Simulation summary

* hexagonal ZrCo6Ge6 [P6/mmm], +1% biaxial strain in the (0001) plane: GGA-PBE volume 13 Å³/atom [lab value: unstrained ZrCo6Ge6 (P6/mmm): volume = 13.32 Å³/atom (diffraction)]
* Hf3Zr2S5Te5 [P3m1], +1% biaxial strain in the (0001) plane: PBE+D3(BJ) volume 25 Å³/atom
* antiperovskite MgCo3C [Pm-3m]: SCAN largest spin moment on one atom 1.320 μB
* rhombohedral MgInAlO4 [R3m]: r²SCAN electron effective mass 0.33 m_e
* hexagonal ordered Ta0.5Nb0.5C [P-6], -1% biaxial strain in the (10-10) plane: GGA-PBEsol lattice constant c 5.946 Å, density 10.43 g/cm³, mean distance to the nearest neighbour 2.148 Å, shortest distance from Nb to its first shell of neighbours 2.168 Å, longest distance from Nb to its first shell of neighbours 2.198 Å, strain normal to the (10-10) plane 1.391 %
* tetragonal ordered In0.2Ga0.8As [I-4]: GGA-PBEsol shear modulus (Hill average) 38.98 GPa, Young's modulus (Hill average) 97.82 GPa, elastic constant C11 110.7 GPa, elastic constant C12 40.37 GPa, elastic constant C13 48.45 GPa
* GaBAsSb [R3m]: PBE+D3(BJ) electron effective mass 0.29 m_e
* tetragonal Ca3Ti2SnO9 [P4/mmm], on the lattice of Pb3Ti2SnO9: optB88-vdW calculated smallest direct gap 2.286 eV
* trigonal ordered CuGaS0.5Se1.5 [P3m1]: PBE+D3(BJ) volume 21 Å³/atom
* trigonal GaIn5N6 [P3m1]: PET-OMat-S+D3(BJ) (machine-learned potential) formation energy -0.1 eV/atom
* MnFePt6 [P4/mmm]: WC magnetic moment 1.1 μB/atom
* TiNb [R-3m], at 10 GPa: GGA-PBE volume 17 Å³/atom